tetragonal BaTiO3, ε_[001] = +2.4%, uniaxial | rigid-ion Morse (force field) (remark: doubtful; without LO-TO splitting) | highest Γ-point phonon frequency: 644 cm^-1 [measured: unstrained BaTiO3 (P4mm): highest zone-centre phonon 515 cm⁻¹ (single crystal, Raman)]
GaSb (space group P4/mmm) | PBEsol (remark: without LO-TO splitting) | highest Γ-point phonon frequency: 104 cm^-1 [measured: GaSb (F-43m): highest zone-centre phonon 226 cm⁻¹ (by Raman scattering, on a bulk sample)]
trigonal Cd2SeTe (space group P3m1), ε_biax = +2.25% in the (0001) plane | bond-order (force field) (remark: without LO-TO splitting) | highest Γ-point phonon frequency: 208 cm^-1
CaFe2Se4 (space group Fd-3m) | MACE-MPA-0 (machine-learned potential) (remark: not the ground state; without LO-TO splitting) | highest Γ-point phonon frequency: 233 cm^-1
cubic Ga3AlN4 (space group P-43m) | PBE (remark: without LO-TO splitting) | highest Γ-point phonon frequency: 675 cm^-1
rhombohedral InGaO3 (space group R3c) | MACE-MPA-0+D3(BJ) (machine-learned potential) (remark: without LO-TO splitting) | highest Γ-point phonon frequency: 624 cm^-1
trigonal Al4TeSe2S (space group P3m1), lattice parameters set to Ga4TeSe2S values | PET-MAD-S 1.6+D3(BJ) (machine-learned potential) (remark: without LO-TO splitting) | highest Γ-point phonon frequency: 456 cm^-1
trigonal Ni4Au5Sn3 (space group P3m1) | SevenNet-0 (machine-learned potential) (remark: doubtful: it relaxed to a cell whose proportions differ from the given one's by over 8%; without LO-TO splitting) | highest Γ-point phonon frequency: 191 cm^-1
rhombohedral CdZnSSe (space group R3m) | Stillinger-Weber (force field) (remark: without LO-TO splitting) | highest Γ-point phonon frequency: 425 cm^-1
hexagonal CaLa3As3S (space group P-6m2) | MACE-MPA-0 (machine-learned potential) (remark: without LO-TO splitting) | highest Γ-point phonon frequency: 273 cm^-1
MoSe2, sheet, +0.5% uniaxial strain along a shortest lattice vector | PBEsol (remark: without LO-TO splitting) | highest Γ-point phonon frequency: 355 cm^-1
cubic Cs2SeBr6 (space group Fm-3m) | PBEsol (remark: without LO-TO splitting) | highest Γ-point phonon frequency: 218 cm^-1
monoclinic SnSi5C6 (space group Cm) | GFN1-xTB (tight binding) (remark: without LO-TO splitting) | highest Γ-point phonon frequency: 841 cm^-1
rhombohedral NiAl (space group R-3m), ε_biax = +1.6% in the (0001) plane | EAM (force field) (remark: without LO-TO splitting) | highest Γ-point phonon frequency: 368 cm^-1
rhombohedral LiInPCl (space group R3m), at 8 GPa | CHGNet 0.3.0+D3(BJ) (machine-learned potential) (remark: without LO-TO splitting) | highest Γ-point phonon frequency: 341 cm^-1
Rb2MoO4 (space group Fd-3m) | PBE (remark: without LO-TO splitting) | highest Γ-point phonon frequency: 864 cm^-1
Co3PdPt3 (space group R3) | PET-OMat-S (machine-learned potential) (remark: without LO-TO splitting) | highest Γ-point phonon frequency: 200 cm^-1
trigonal Hf2Nb (space group P-3m1) | PET-OMat-S (machine-learned potential) (remark: without LO-TO splitting) | highest Γ-point phonon frequency: 188 cm^-1
hexagonal CaZrIr6Si4 (space group P6/mmm) | MACE-MPA-0 (machine-learned potential) (remark: without LO-TO splitting) | highest Γ-point phonon frequency: 457 cm^-1
PbFI, two-dimensional (2D) nanosheet, under an in-plane biaxial strain of -0.75% | vdW-DF-cx (remark: without LO-TO splitting) | highest Γ-point phonon frequency: 339 cm^-1
orthorhombic GaSc3N4 (space group Pmm2), at 2 GPa | PBE (remark: without LO-TO splitting) | highest Γ-point phonon frequency: 653 cm^-1
Co5Pd3 (space group Pm) | SevenNet-l3i5 (machine-learned potential) (remark: without LO-TO splitting) | highest Γ-point phonon frequency: 325 cm^-1
Mn2FeCo (space group Pmmm) | MEAM (force field) (remark: doubtful: it relaxed to a cell whose proportions differ from the given one's by over 8%; without LO-TO splitting) | highest Γ-point phonon frequency: 286 cm^-1
hexagonal Li2CSe3 (space group P6_3/mcm) | AM05 (remark: without LO-TO splitting) | highest Γ-point phonon frequency: 747 cm^-1